First-principles data

Fe2Rh2In2Pb3 (space group Fmmm); GGA-PBE; unit cell dimension a: 5.632 Å; unit-cell parameter b: 9.564 Å; lattice constant c: 27.52 Å
Al₄Te₂SeS (space group P3m1), under an applied pressure of 4 GPa; r2SCAN+D4; mean atomic volume: 25 A^3/atom
CuFe2Se4 (space group Fd-3m); LDA; mean atomic volume: 17 A^3/atom
ferroelectric orthorhombic zirconium(IV) oxide, (001) plane strained biaxially by -2%; WC; effective mass of electrons: 1.13 m0
CuIn₂GeO₆ (space group P6̄m2), (112̄0) plane strained biaxially by -3%; CHGNet 0.3.0 (machine-learned potential); strain energy: 2.382 meV per atom; mean in-plane stress (negative in compression): -2.727 GPa
bismuth iron oxide (space group R3c); PET-OMat-S (machine-learned potential) (remark: not the ground state); mean atomic volume: 13 A^3/atom [observed: volume 12.47 Å³/atom (295 K, diffraction)]
Ti₃Pt₃GeSi₂ (space group P6̄2m), biaxially strained by +2% in the (0001) plane, cell otherwise fixed; r²SCAN; theoretical Eg: 0.0 eV
GaAl₅P₃As₃ (space group P3m1); PBEsol+D3(BJ); effective mass of electrons: 0.33 m0
PtRu₃GeSi₃ (space group Pm); GGA-PBEsol; formation energy from the elements: -0.6 eV atom⁻¹
Ga₄AlP₅ (space group I4̄); mBJ; theoretical Eg: 2.4 eV
InB₅N₆ (space group P6̄2m); PET-OMat-S+D3(BJ) (machine-learned potential) (remark: without LO-TO splitting); highest Γ-point phonon frequency: 1532 1/cm
WMo3N4 (space group P63mc), -1% biaxial strain in the (0001) plane; LDA; electronic density of states near the Fermi level (within about 0.4 eV): 0.398 states/eV per atom